First-principles data

DFT (PBEsol) run on rutile WO2 (space group P42/mnm) finished: mean density of states in a window of roughly ±0.2 eV centred on EF = 0.246 states/eV per atom
rev-vdW-DF2 run on ScBN2 (space group Cmm2) finished: mean density of states in a window of roughly ±0.2 eV centred on EF = 0.240 states/eV per atom, mean Fermi velocity ⟨vF⟩ = 3.221 10⁵ m/s
DFT (r2SCAN) run on beta-Sn3N4 finished: calculated lowest direct band-gap energy E_dir = 0.531 eV; vs experiment: Sn3N4 (Fd-3m): band gap 1.6 eV (powder, soft X-ray absorption and emission spectroscopy)
DFT (PBE) run on La2Co3 (space group Cmce) finished: longest Co–X distance (X = first-shell neighbor) = 2.459 Å
PET-OMat-S (machine-learned potential) run on KNiPS4 (space group P42/mnm), +2% biaxial strain in the (001) plane finished: V/N = 28.8 Å^3/atom
DFT (r2SCAN) run on Ni4CuAl5 (space group P4/m) finished: lattice parameter a = 6.473 Å, c = 2.847 Å, theoretical density = 6.029 g/cm^3, nearest-neighbor distance averaged over all atoms = 2.481 Å
PBE+D3 run on Sn2Ge5Si (space group Fmm2) finished: relative energy E_rel (reference: I-4 ordering) = 20.18 meV atom⁻¹
LDA (VWN) run on MgZnO2 (space group Fd-3m) (remark: doubtful: it includes the strain energy of another functional's geometry) finished: relative energy E_rel (reference: R-3m ordering) = 0.360 meV atom⁻¹
HSE06@PBE run on orthorhombic PbF2, +1% biaxial strain in the (010) plane, other dimensions held finished: calculated VBM–CBM gap = 5.57 eV; vs experiment: unstrained PbF2 (cubic, Fm-3m): band gap 5.0 eV
MACE-MPA-0 (machine-learned potential) run on SnCd5O6 (space group P31m) (remark: without LO-TO splitting) finished: highest optical phonon frequency at Γ = 425 cm⁻¹
DFT (r2SCAN) run on GeSiO4 (space group Cmmm) finished: V/N = 8.5 Å^3/atom
DFT (PBE) run on Ta2NbVO10 (space group Pm), -1.6% biaxial strain in the (001) plane finished: calculated VBM–CBM gap = 1.42 eV